Simulation summary

Crystal	Space group	System	Functional	Remark	V/N [Å³ per atom]	experiment
C54-titanium disilicide	-	-0.5% axial strain in the [001] direction	MACE-MPA-0 (machine-learned potential)	-	14.0	unstrained TiSi2 (Fddd): volume 14.14 Å³/atom (diffraction)
SnGeSi2O8	C2	-	MACE-MPA-0 (machine-learned potential)	-	16.8	-
α-sodium manganese dioxide	C2/m	-	PBE	not the ground state	11.4	volume 10.70 Å³/atom (diffraction)
TaMoS2Se2	P3m1	-	PBE+D3(BJ)	-	19.3	-
TaW3S7Se	P3m1	-	GFN1-xTB (tight binding)	-	17.2	-
ordered In0.5Al0.5N	R3m	-	PET-MAD-S 1.6 (machine-learned potential)	-	12.9	-
selenium disulfide	C2	at p = 1 GPa	PBE+D3(BJ)	-	22.3	-
Ru5GeSi2	P2/m	ε_biax = -3% in the (100) plane	MACE-MPA-0 (machine-learned potential)	-	13.2	-
KCuInS3	Imm2	-	PET-MAD-S 1.6 (machine-learned potential)	-	21.5	-
Ge2Ga2Se5	P-3m1	at p = 4 GPa	rev-vdW-DF2	-	20.7	-
Ag2MnGeSe4	I-42m	-	PBEsol	not the ground state	20.6	-
CuNi3	Pm-3m	-	SevenNet-0 (machine-learned potential)	-	11.0	-
Zr4Ti3N7	C2/m	ε_biax = +1% in the (001) plane	MACE-MPA-0 (machine-learned potential)	-	11.3	-
Hf2Nb2TiC5	I4mm	at 2 GPa	SCAN	-	11.3	-
WTeO6	P4mm	-	revTPSS	-	13.9	-
ordered NiP0.5As0.5	Amm2	Amm2 chemical order, 50% hetero-pairs	PBEsol	-	13.0	-